Computed values

| Crystal | Symmetry | System | measured | Method | Result |
|---|---|---|---|---|---|
| Ca2PtGaO6 | #148 | external pressure of 12 GPa | - | DFT-r2SCAN | length of lattice vector a 5.404 Å; lattice parameter c 12.60 Å; crystal density 6.891 g/cm3; mean nearest-neighbour (NN) spacing 1.988 Å; shortest Ga–X distance (X in the first shell) 1.921 Å; maximum distance from Ga to its first-shell neighbors 1.921 Å |
| ordered Mg0.5Zn0.5O | #115 | external pressure of 10 GPa | - | DFT-r2SCAN | length of lattice vector a 3.183 Å; lattice parameter c 4.381 Å; crystal density 4.553 g/cm3; mean nearest-neighbour (NN) spacing 1.926 Å; shortest O–X distance (X in the first shell) 1.920 Å; maximum distance from O to its first-shell neighbors 1.944 Å |
| CrB-type vanadium monoboride | - | (100)-plane biaxial strain: +1.2% | VB (Cmcm): a = 3.062, b = 8.05, c = 2.973 Å (295 K, diffraction, on the paper's own axes); unstrained VB (Cmcm): density = 5.6 g/cm³ | DFT-r2SCAN | length of lattice vector a 3.012 Å; length of lattice vector b 8.101 Å; lattice parameter c 2.993 Å; crystal density 5.617 g/cm3; mean nearest-neighbour (NN) spacing 2.018 Å; shortest B–X distance (X in the first shell) 1.803 Å |
| LaO2 | #71 | - | - | DFT-r2SCAN | length of lattice vector a 3.734 Å; length of lattice vector b 4.409 Å; lattice parameter c 11.99 Å; crystal density 5.750 g/cm3; mean nearest-neighbour (NN) spacing 2.079 Å; min. NN distance for La 2.366 Å |
| ordered Ga0.4Al0.6P | #160 | external pressure of 2 GPa | - | DFT-r2SCAN | length of lattice vector a 3.839 Å; lattice parameter c 47.02 Å; crystal density 3.115 g/cm3; mean nearest-neighbour (NN) spacing 2.349 Å; shortest Ga–X distance (X in the first shell) 2.342 Å; maximum distance from Ga to its first-shell neighbors 2.351 Å |
| BaTiN2 | #122 | - | - | DFT-r2SCAN | length of lattice vector a 5.788 Å; lattice parameter c 8.151 Å; crystal density 5.186 g/cm3; mean nearest-neighbour (NN) spacing 2.137 Å |
| LaYPt2 | Amm2 | - | - | DFT-r2SCAN | length of lattice vector a 4.524 Å; length of lattice vector b 3.877 Å; lattice parameter c 10.80 Å; crystal density 10.83 g/cm3; mean nearest-neighbour (NN) spacing 2.957 Å; shortest Y–X distance (X in the first shell) 2.996 Å |
| VCrIr3Mn3 | #187 | - | - | DFT-PBEsol | length of lattice vector a 5.246 Å; lattice parameter c 4.116 Å; crystal density 14.29 g/cm3; mean nearest-neighbour (NN) spacing 2.535 Å; shortest Cr–X distance (X in the first shell) 2.514 Å; maximum distance from Cr to its first-shell neighbors 2.623 Å |
| PNO2F6 | #65 | external pressure of 0.5 GPa | - | HSE06+D3 | length of lattice vector a 6.463 Å; lattice parameter c 5.247 Å; crystal density 2.678 g/cm3; mean nearest-neighbour (NN) spacing 1.463 Å; shortest P–X distance (X in the first shell) 1.602 Å; maximum distance from P to its first-shell neighbors 1.616 Å |
| GeSiO4 | Cmmm | - | - | DFT-r2SCAN | length of lattice vector a 6.047 Å; length of lattice vector b 6.112 Å; lattice parameter c 2.776 Å; crystal density 5.332 g/cm3; mean nearest-neighbour (NN) spacing 1.804 Å; shortest Si–X distance (X in the first shell) 1.794 Å |
| ordered Sc0.5In0.5N | #166 | - | - | DFT-r2SCAN | length of lattice vector a 3.265 Å; lattice parameter c 15.69 Å; crystal density 6.458 g/cm3; mean nearest-neighbour (NN) spacing 2.278 Å; shortest Sc–X distance (X in the first shell) 2.261 Å; maximum distance from Sc to its first-shell neighbors 2.261 Å |
| W3S8O | #65 | external pressure of 8 GPa | - | DFT-r2SCAN | length of lattice vector a 8.816 Å; length of lattice vector b 15.23 Å; lattice parameter c 4.322 Å; crystal density 4.715 g/cm3; mean nearest-neighbour (NN) spacing 2.222 Å; shortest O–X distance (X in the first shell) 2.161 Å |